Simulation summary

## Ti-Cd-Cu compound Ti6Cd2Cu (Fmmm)
r2SCAN results
mean distance from Cu to its 12 nearest neighbours: 2.921 Å

## MoGeO2 (R-3m)
r2SCAN results
volume: 11.8 Å³ per atom

## Hf3ZrGe4Sb4 (I4mm), at 1 GPa
r2SCAN+SOC results
volume: 20.6 Å³ per atom

## scandium gallium nitride ScGaN2 (P2/m), under biaxial strain of +1.2% in the (100) plane
PET-OMAD-S (machine-learned potential) results
lowest optical phonon at the zone centre (negative if imaginary): 93.93 cm⁻¹

## HfSeTe (P3m1)
MS2 results
density of states within about 0.2 eV of the Fermi level: 0.146 states/eV per atom

## Au3SbSeTe3 (R3m)
PBEsol results
bulk modulus: 58 GPa

## CsHgBrICl (P21/m)
LAK results
mean electron mass: 0.55 electron masses

## Ti2S (P63/mmc)
PET-OMAD-S (machine-learned potential) results
volume: 15.5 Å³ per atom
lab value: Ti2S (Pnnm): volume = 14.72 Å³/atom (diffraction)

## barium hafnium lead oxide Ba3Hf2PbO9 (P-3m1)
HSE06 results
density: 8.354 g/cm³
mean distance to the nearest neighbour: 2.259 Å
lattice constant a: 5.942 Å
lattice constant c: 7.281 Å
mean distance from the Pb site to its 6 nearest neighbours: 2.144 Å

## PbSi4C4Sn (P3m1)
r2SCAN results
energy of formation: 0.17 eV per atom

## WMoS3Se (R3m)
r2SCAN+rVV10 results
lattice constant a: 3.204 Å
lattice constant c: 37.86 Å
density: 6.734 g/cm³
mean distance to the nearest neighbour: 2.427 Å
mean distance from S to its 3 nearest neighbours: 2.410 Å

## manganese zinc selenide MnZnSe2 (R-3m)
LDA results
remark: not the ground state
energy of formation: -0.35 eV per atom

## Ag6AsPS8 (Pm), under uniaxial strain of -1.6% in the [100] direction
r2SCAN results
volume: 21.9 Å³ per atom

## TaNb5As2P4 (Imm2)
HSE06 results
calculated band gap: 0.00 eV

## calcium gold copper phosphide Ca2AuCuP2 (P-6m2), under biaxial strain of +0.5% in the (10-10) plane
LDA results
density of states within about 0.2 eV of the Fermi level: 0.218 states/eV per atom

## sodium palladium oxide Na2Pd3O4 (Immm), under uniaxial strain of -2% in the [001] direction
optB88-vdW results
calculated smallest direct gap: 0.327 eV

## Al2SiTe (I-42d)
LDA results
lowest optical phonon at the zone centre (negative if imaginary): 70.13 cm⁻¹

## Nb2CN (Cmc21)
OFR2 results
energy of formation: -0.88 eV per atom

## B3N2P (Imm2), under biaxial strain of +3.6% in the (100) plane
AM05 results
volume: 8.1 Å³ per atom

## CsH2SI (Pmma)
r2SCAN results
hole mass (harmonic mean over directions): 1.556 m_e

## ScAlO2Cl2 (Pmm2)
r2SCAN+D3(BJ) results
volume: 16.5 Å³ per atom

## Si2TeS3 (C2)
r2SCAN results
volume: 25.7 Å³ per atom

## ScZrRuAu (P4mm)
vdW-DF3-opt2 results
remark: doubtful
mean Fermi velocity: 3.592 10⁵ m/s

## magnesium vanadium oxide Mg2VO4 (C2/m)
PBEsol+SOC results
net moment: 0.14 μB per atom